Simulation summary

Cl4 Cu1 In1 in P2/m, #10, at 8 GPa; PBE+D3(BJ); lattice constant a 5.197 Å; lattice constant b 3.585 Å; lattice constant c 6.060 Å; density 4.709 g/cm³; mean distance to the nearest neighbour 2.449 Å; shortest distance from Cu to its first shell of neighbours 2.447 Å
AuGa3 in P63/mmc; LDA (VWN); calculated band gap 0.00 eV
titanium dioxide in P3_121, #152, -0.75% uniaxial strain along [0001]; PBE; energy relative to the unstrained cell 0.167 meV/atom; uniaxial stress, positive in tension -0.334 GPa
Sc2Ga2AlN5 in I-4m2; PBEsol; hole mass (harmonic mean over directions) 1.043 m_e
Hf2 Mg1 O5 in Cmcm, #63; MACE-MPA-0 (machine-learned potential); bulk modulus 133 GPa
Pb4 S5 Sb2 Te2 in R-3m, #166; r2SCAN+rVV10; volume 27.7 Å³ per atom
ordered Ba0.5Sr0.5NbO3 in P4/mmm, #123, +4.5% shear strain between [110] and [001]; SevenNet-l3i5 (machine-learned potential); energy relative to the unstrained cell 4.807 meV/atom; shear stress 2.449 GPa
Bi2 Ca1 Mg2 in P-3m1, #164; r2SCAN; lattice constant a 4.747 Å; lattice constant c 7.707 Å; density 5.595 g/cm³; mean distance to the nearest neighbour 2.996 Å [experimental value: a = 4.733, c = 7.678 Å (CaAl2Si2 type, trigonal, 300 K, neutron powder diffraction), density 5.8 g/cm³ (Al2CaSi2 type, direct density measurement)]
Hf2 N4 Si1 in Fd-3m, #227; rSCAN; formation energy -1.42 eV per atom
GaBN2 in R3m, at 20 GPa; r2SCAN; lowest optical phonon at the zone centre (negative if imaginary) 266.8 cm⁻¹
Al2 B1 Ga1 N4 in P3m1, #156; PBE0@PBE; calculated smallest direct gap 5.504 eV
Hg1 O3 Ta1 in Pm-3m, #221; PBE; bulk modulus 199 GPa
ordered Cd0.25Zn0.75Te in P3m1, #156, +1.2% biaxial strain in the (0001) plane; PBEsol; strain normal to the (0001) plane -0.704 %
rock-salt TaC in Fm-3m; rSCAN (remark: without LO-TO splitting); highest zone-center phonon frequency 547 cm⁻¹
Ta1 Ti1 in Cmmm, #65; SCAN; density of states within about 0.2 eV of the Fermi level 1.647 states/eV per atom; mean Fermi velocity 3.778 10⁵ m/s
Ce1 Sb1 Sn2 Ti2 in P4mm, #99; PBE; formation energy -0.26 eV per atom
As2 Ba1 Zn2 in Pnma, #62, +1.5% uniaxial strain along [100]; LDA; energy relative to the unstrained cell 0.635 meV/atom; uniaxial stress, positive in tension 0.806 GPa
C3 Si5 in P3m1, #156; PET-MAD-S 1.6 (machine-learned potential); volume 11.5 Å³ per atom
Ho2 Ni2 Sn1 in P4/mbm, #127; PBE; volume 19.5 Å³ per atom
Pb1 Se2 Zn1 in P3m1, #156; PBEsol; lowest optical phonon at the zone centre (negative if imaginary) 20.84 cm⁻¹
InGa4N5 in R3m; LDA; lowest optical phonon at the zone centre (negative if imaginary) 66.86 cm⁻¹
indium fluoride in Pm-3m, #221, -2% biaxial strain in the (110) plane; PBE; lowest optical phonon at the zone centre (negative if imaginary) 70.10 cm⁻¹
vanadium disulfide, isolated sheet; r2SCAN; density of states within about 0.2 eV of the Fermi level 0.311 states/eV per atom; spin polarisation near the Fermi level -0.51 %; largest spin moment on one atom 0.976 μB
ordered In0.25Ga0.375Al0.375N in Cm, #8, +1.5% uniaxial strain along [001]; LDA; calculated band gap 1.22 eV
rhombohedral barium titanate, +1% biaxial strain in the (0001) plane; rSCAN; calculated smallest direct gap 3.598 eV [experimental value: unstrained BaTiO3 (P4mm): smallest direct gap 3.05 eV (298 K, optical absorption)]
Ba1 Hf2 O6 Sn1 in P4/mmm, #123; SevenNet-l3i5 (machine-learned potential); elastic constant C44 58.83 GPa; Poisson's ratio (Hill average) 0.290; longitudinal speed of sound in a polycrystal 5.719 km/s; transverse speed of sound in a polycrystal 3.110 km/s; elastic Debye temperature 423.2 K
Mo1 Re1 S4, isolated sheet, -3% biaxial strain in its plane; MACE-MPA-0 (machine-learned potential); energy relative to the unstrained cell 35.53 meV/atom; mean in-plane stress, positive in tension -6.520 N/m
Cu2 Mo1 Sn1 Te6 in R3, #146; PBE; density 6.497 g/cm³; mean distance to the nearest neighbour 2.623 Å; lattice constant a 7.142 Å; lattice constant c 19.22 Å; mean distance from the Te site to its first shell of neighbours 2.609 Å
Mo1 S8 Sn2 Ta1 in Pmm2, #25, -0.5% biaxial strain in the (010) plane; r2SCAN+D3(BJ); longest distance from Ta to its first shell of neighbours 2.470 Å; strain normal to the (010) plane 0.227 %
Ag1 Cu1 In2 in P4mm, #99; LDA; volume 18.6 Å³ per atom
O6 Pb2 Sn1 Ti1 in Fm-3m, #225, -1.5% biaxial strain in the (001) plane; PBEsol; mean electron effective mass 0.27 electron masses
C1 N1 Nb2 in P3m1, #156; PW91 (remark: doubtful: it includes the strain energy of another functional's geometry); formation energy -0.98 eV per atom